Calculated properties

With BEEF-vdW, we obtain for Fe$_{4}$NiPt$_{5}$ [P4/mmm, #123] (pressure: 1.5 GPa) a density of states within about 0.2 eV of the Fermi level of 0.881 states/eV per atom, a spin polarisation near the Fermi level of -50.32 % and a largest spin moment on one atom of 2.974 μB.
Calculations on Au$_{2}$Nb [P6/mmm, #191] with LDA yield a density of states within about 0.2 eV of the Fermi level of 0.337 states/eV per atom and a mean Fermi velocity of 5.739 10⁵ m/s.
Calculations on CaMgMn$_{4}$O$_{10}$ [Amm2, #38] with vdW-DF-cx (remark: not the ground state) yield a net magnetic moment of 0.71 μB/atom.
With LDA, we obtain for Co2Al3 [I4/mmm] (at 1.5 GPa) a net magnetic moment of 0.10 μB/atom.
With PBEsol, we obtain for CdCr$_{2}$O$_{6}$V [R3, #146] a volume of 10.2 Å³/atom.
With PBEsol, we obtain for Ca2ZrBiO6 [P21/c] a volume of 13.5 Å³/atom.
Calculations on AsBCaO$_{5}$ [P3$_{1}$21, #152] with LAK yield a mean electron effective mass of 0.51 m_e.
Calculations on Cu$_{3}$In$_{8}$Ir [Pm$\bar{3}$m, #221] with HISS yield a volume of 21.0 Å³/atom.
Calculations on Ce3Ni2B2N3 [I4/mmm] (+0.5% biaxial strain in the (001) plane) with PET-OMat-S (machine-learned potential) yield a volume of 13.0 Å³/atom. In experiments on unstrained Ce3Ni2B2N3 (I4/mmm), the volume is 13.01 Å³/atom (diffraction).
With HSE06+D3, we obtain for Cl$_{6}$Mo [P$\bar{3}$1m, #162] (pressure: 2 GPa) a volume of 23.2 Å³/atom.
With r2SCAN, we obtain for Cl$_{6}$CrRbV [P312, #149] a net magnetic moment of 0.67 μB/atom.
With r2SCAN, we obtain for Ag$_{2}$MgSeSnTe$_{3}$ [Amm2, #38] (Cm chemical order, 42% hetero-pairs) an energy relative to the Cm order with 50% unlike pairs of 7.287 meV/atom.
Calculations on ordered PbS$_{0.25}$Se$_{0.5}$Te$_{0.25}$ [P4/mmm, #123] with MACE-MPA-0 (machine-learned potential) yield a volume of 31.0 Å³/atom.
With PET-OMat-S (machine-learned potential), we obtain for Cd$_{2}$Fe$_{3}$Ge [R$\bar{3}$m, #166] a shear modulus (Hill average) of 42.31 GPa, a Young's modulus (Hill average) of 110.7 GPa, an elastic constant C11 of 153.4 GPa, an elastic constant C12 of 69.64 GPa, an elastic constant C13 of 65.30 GPa and an elastic constant C33 of 156.1 GPa.
With PBEsol, we obtain for Cd$_{6}$O$_{8}$Ti [Fm$\bar{3}$m, #225] (pressure: 6 GPa) a volume of 12.9 Å³/atom.
Calculations on BiCaCu [P6$_{3}$mc, #186] with PBEsol yield a density of states within about 0.2 eV of the Fermi level of 0.073 states/eV per atom, a shear modulus (Hill average) of 34.76 GPa, a Young's modulus (Hill average) of 85.90 GPa, an energy relative to the P63/mmc structure of -12.20 meV/atom, a Poisson's ratio (Hill average) of 0.235 and a longitudinal speed of sound in a polycrystal of 3.650 km/s.
Calculations on C4H16Cl4FeN2 [P21/c] with PBEsol+DMFT yield a largest lasting moment of a d shell in the paramagnet of 3.858 μB and a largest instantaneous moment of a d shell of 3.877 μB.
Calculations on Al$_{4}$InN$_{2}$P$_{3}$ [I$\bar{4}$m2, #119] with r2SCAN yield a density of 3.451 g/cm³, a mean distance to the nearest neighbour of 2.148 Å, a lattice constant a of 3.631 Å, a lattice constant c of 25.09 Å and a mean distance from the In site to its 4 nearest neighbours of 2.465 Å.
With rVV10, we obtain for S$_{12}$Se$_{4}$TaVW$_{6}$ [Imm2, #44] a volume of 19.4 Å³/atom.
With r2SCAN, we obtain for Nb$_{8}$V [I4/mmm, #139] (-2.4% uniaxial strain parallel to [001]) a lattice constant a of 9.901 Å, a lattice constant c of 3.192 Å, a density of 8.428 g/cm³, a mean distance to the nearest neighbour of 2.787 Å, a shortest distance from Nb to its first shell of neighbours of 2.769 Å and a longest distance from Nb to its first shell of neighbours of 3.351 Å.
Calculations on GeSb$_{2}$SeTe$_{3}$ [Pm, #6] with rev-vdW-DF2 yield a computed band gap of 0.16 eV.
With rMS-RPBEl, we obtain for AgPd$_{4}$Sn [F$\bar{4}$3m, #216] a density of states within about 0.2 eV of the Fermi level of 0.573 states/eV per atom.
With PET-MAD-S 1.6 (machine-learned potential), we obtain for Ag$_{5}$Li$_{3}$ [P4/mmm, #123] (pressure: 9 GPa) a volume of 14.8 Å³/atom.
Calculations on ordered Cd$_{0.5}$Hg$_{0.5}$Se$_{0.5}$Te$_{0.5}$ [P3m1, #156] with MS2 (remark: doubtful: it includes the strain energy of another functional's geometry) yield a formation energy of -0.31 eV/atom.
Calculations on CsRbSb2O5 [P1] (on the lattice of CsRbBi2O5) with r2SCAN yield a mean electron effective mass of 1.63 m_e.
With LDA, we obtain for Cs2SiH6 [Fm-3m] (-1% uniaxial strain along [001]) (remark: doubtful) a hole mass (harmonic mean over directions) of 1.493 m_e.
With r2SCAN, we obtain for Al$_{6}$AsP$_{5}$ [Cm, #8] a shortest distance from As to its first shell of neighbours of 2.435 Å and a longest distance from As to its first shell of neighbours of 2.440 Å.
With PBEsol+DMFT, we obtain for BaFeLaMg$_{2}$ [P4/mmm, #123] (chemically ordered, P4/mmm) a largest lasting moment of a d shell in the paramagnet of 0.544 μB, a largest instantaneous moment of a d shell of 1.770 μB and a mass enhancement of the quasiparticles of 1.314.
With GW (G0W0 from HSE06), we obtain for COSe [R3m, #160] a computed smallest direct gap of 8.084 eV.
With r2SCAN, we obtain for Mg2SiGeO6 [P1] (-0.75% uniaxial strain along [001]) (remark: doubtful) a hole mass (harmonic mean over directions) of 1.676 m_e.
Calculations on CaK$_{2}$Se$_{4}$Sn [P2/m, #10] with PET-MAD-S 1.6 (machine-learned potential) (remark: without LO-TO splitting) yield a highest zone-center phonon frequency of 232 cm-1.
With r2SCAN, we obtain for In$_{5}$PRu$_{6}$ [Immm, #71] a volume of 15.8 Å³/atom.